Computed values

formula & space group & case & theory & remark & volume [Å³ per atom] & experimental value \\
\hline
Sn2La2O7 pyrochlore & - & ε_[001] = -2%, uniaxial & PET-OMAD-S (machine-learned potential) & - & 14 & - \\
Ge4Si7C & #156 & - & r2SCAN+SOC & - & 19 & - \\
B4As3P & P-43m & - & DFT (LDA) & - & 13 & - \\
TiMg2O4 & #74 & (010) plane strained biaxially by -1.6% & DFT (PBEsol) & - & 10 & - \\
CsNa4Cl5 & Immm & - & hybrid DFT (HSE06) & - & 27 & - \\
C18H16Cl2N4Pd & #2 & pressure: 1 GPa & rVV10 & - & 10 & C18H16Cl2N4Pd (P-1) at ambient pressure: volume = 10.46 Å³/atom (100 K, diffraction) \\
Zr4CoNi & I422 & - & optB88-vdW & - & 18 & - \\
CoTaHfSi2 & #119 & - & DFT (PBEsol) & - & 15 & - \\
Ge2ZrSnO6 & #123 & - & DFT (LDA) & - & 13 & - \\
β1-Cu3Al & Fm-3m & -1.5% biaxial strain in the (110) plane & DFT (r2SCAN) & - & 12 & - \\
Al2BiLuO6 & #123 & - & TM & - & 10 & - \\
NiCoCr6Nb2Zr2 & #10 & - & MACE-MPA-0 (machine-learned potential) & - & 14 & - \\
Zn13Ni & #12 & - & DFT (LDA) & - & 13 & - \\
CdHg4Se2Te3 & C2/m & - & PET-MAD-S 1.6 (machine-learned potential) & - & 27 & - \\
Fe5Si7 & I4mm & -2% biaxial strain in the (001) plane & DFT (PBEsol) & - & 12 & - \\
TiNi2Zn3 & P4/mmm & - & r2SCAN+rVV10 & - & 13 & - \\
Ir2Ti & #62 & - & r2SCAN+D3(BJ)-ATM & - & 14 & - \\
NbSi4C5 & #160 & - & DFT (r2SCAN) & - & 11 & - \\
TiCu2Zn & P4/mmm & - & BEEF-vdW & doubtful: it relaxed to a cell whose proportions differ from the given one's by over 8% & 14 & - \\
Zr5TeS3 & #8 & - & PET-MAD-S 1.6 (machine-learned potential) & - & 22 & - \\
C & #12 & - & SCC-DFTB (tight binding) & - & 6 & C (Fd-3m): volume = 5.67 Å³/atom (283 K, diffraction) \\
Ge5Si8C & R3m & -1% biaxial strain in the (0001) plane & MACE-MPA-0 (machine-learned potential) & - & 20 & - \\
Ni6CrAs & #123 & - & DFT (PBEsol) & - & 11 & - \\
CoPd5Si3 & I-4m2 & - & HSE12s & - & 14 & - \\